Calculated properties

Q: What does r2SCAN give for Ba$_{3}$Si$_{2}$As$_{4}$ [No. 15]?
A: The calculated band gap E$_{g}$ is 1.0 eV.

Task: estimate the r²SCAN+U+rVV10 result for Sr$_{4}$Cu$_{2}$O$_{7}$ [No. 14].
Answer: calculated band gap E$_{g}$ 1.1 eV

Task: estimate the r²SCANh result for NaCu2TaS4 [Ama2].
Answer: calculated band gap E$_{g}$ 2.9 eV

Task: estimate the HSE06 result for NaTcO4 [P21/c].
Answer: calculated band gap E$_{g}$ 4.8 eV

Task: estimate the HSE06 result for S3SrTe [Pna21].
Answer: calculated band gap E$_{g}$ 2.2 eV

Q: What does HSE06 give for β-HBO$_{2}$?
A: The calculated band gap E$_{g}$ is 8.5 eV.

Q: What does an optimally tuned hybrid with spin-orbit coupling give for LaAgZnAs2 [P3m1]?
A: The calculated band gap E$_{g}$ is 0.6 eV.

Task: estimate the HSE06 result for GaSbTe [No. 62].
Answer: calculated band gap E$_{g}$ 0.9 eV

Task: estimate the HSE06 result for YAP (YAlO$_{3}$).
Answer: calculated band gap E$_{g}$ 7.4 eV

Q: What does r2SCAN give for CuO [No. 131]?
A: The calculated band gap E$_{g}$ is 0.4 eV.

Task: estimate the HSE06 result for Cs2CuTaSe4 [Fddd].
Answer: calculated band gap E$_{g}$ 2.9 eV

Task: estimate the HSE06 result for chalcopyrite CdSnP2 [I-42d].
Answer: calculated band gap E$_{g}$ 1.2 eV
Experiment gives CdSnP2 (I-42d) a band gap of 1.23 eV (77 K, direct, A transition, photoluminescence).

Task: estimate the HSE06 result for cation-ordered wurtzite Zn$_{3}$WN$_{4}$.
Answer: calculated band gap E$_{g}$ 3.9 eV
In experiments on Zn3WN4 (Pmn21), the band gap is 4.0 eV (powder, diffuse reflectance).

Q: What does HSE06 give for Ca$_{2}$Pt$_{3}$O$_{8}$ [No. 166]?
A: The calculated band gap E$_{g}$ is 2.9 eV.

Task: estimate the r2SCAN result for Pt$_{2}$SnSb$_{3}$ [No. 4].
Answer: calculated band gap E$_{g}$ 0.0 eV

Q: What does r2SCAN give for Sc2Pt5Al [Pbam]?
A: The calculated band gap E$_{g}$ is 0.0 eV.